Calculated properties

Crystal; Symmetry; System; Theory; Remark; Result; experimental value
Sr2HfPbO6; Fm-3m; at 4.5 GPa; mBJ; -; hole mass (harmonic mean over directions) 0.695 m_e; -
Li2SnN2; P-3m1; +2.25% shear strain between [0001] and [1-100]; GGA-PBEsol; -; lowest optical phonon at the zone centre (negative if imaginary) 247.8 cm⁻¹; -
Co; Fm-3m; -; GGA-PBEsol; -; "elastic constant C12 200.7 GPa; elastic constant C44 166.9 GPa; largest spin moment on one atom 1.588 μB; Poisson's ratio (Hill average) 0.295; longitudinal speed of sound in a polycrystal 6.538 km/s; transverse speed of sound in a polycrystal 3.527 km/s"; "C12 = 160 GPa (298 K), C44 = 92 GPa (298 K), Poisson's ratio = 0.337 (β (fcc), 298 K); Co (P63/mmc): longitudinal speed of sound = 5.827 km/s (298 K); Co (cubic close-packed (fcc), nanocrystalline, Fm-3m): ordered moment = 1.8 μB (film, 21.6 nm, for Co, 300 K, SQUID magnetometry); Co (hcp, P63/mmc): transverse speed of sound = 3037 m/s (polycrystal)"
CaPb₂Ta₂; No. 129; -; GGA-PBEsol; -; "density 11.08 g/cm³; mean distance to the nearest neighbour 2.937 Å; lattice constant a 4.166 Å; lattice constant c 14.10 Å; mean distance from the Ta site to its first shell of neighbours 2.948 Å"; -
RbNaPb2Br6; P4/mmm; on the lattice of RbNaPb2Cl6; HSEsol; -; theoretical smallest direct gap 0.885 eV; -
InSe₂Ta; No. 187; cell parameters taken from TaInS₂; r2SCAN+rVV10; -; "density of states within about 0.2 eV of the Fermi level 0.286 states/eV per atom; mean Fermi velocity 4.028 10⁵ m/s"; -
ordered CdSe₀.₅Te₀.₅; No. 166; -; GGA-PBE; -; "density of states within about 0.2 eV of the Fermi level 0.313 states/eV per atom; mean Fermi velocity 4.506 10⁵ m/s"; -
Ag5CuGaSn; Pmm2; -0.75% uniaxial strain along [100]; CHGNet 0.3.0 (machine-learned potential); -; "energy relative to the unstrained cell 0.089 meV/atom; uniaxial stress, positive in tension -0.195 GPa"; -
SnBi2P2I2; R3m; at 1.5 GPa; PBE+D3(BJ); -; change in volume -3.544 %; -
Al₃As₂Ga₃N₄; No. 25; uniaxially strained by +2% along [010]; GGA-PBEsol; -; volume 14.2 Å³/atom; -
ordered Cd₀.₅Zn₀.₅Te; No. 156; -1.6% (0001) biaxial strain; GGA-PBE; without LO-TO splitting; highest zone-center phonon frequency 166 cm-1; -
CsSnI2Br perovskite; P4/mmm; -; HSE06@PBE; -; theoretical band gap 0.79 eV; CsSnI2Br (phase not stated): optical gap = 1.37 eV (Tauc plot)
cubic F₂Sr; No. 225; +2.4% (110) biaxial strain; GGA-PBEsol; -; static dielectric constant 7.7; unstrained F2Sr (fluorite, Fm-3m): static permittivity = 6.2 (298 K)
CV₂; No. 164; -; GGA-PBE; -; lowest optical phonon at the zone centre (negative if imaginary) 210.5 cm⁻¹; -
Ge₂Se₃Sn₂Te; No. 123; -; PET-OMAD-S (machine-learned potential); without LO-TO splitting; highest zone-center phonon frequency 148 cm-1; -
Sb₂Se₂Te; No. 166; +1% (0001) biaxial strain; PBE+D3(BJ); -; volume 28.1 Å³/atom; unstrained Sb2Se2Te (R3m): volume = 28.79 Å³/atom (diffraction)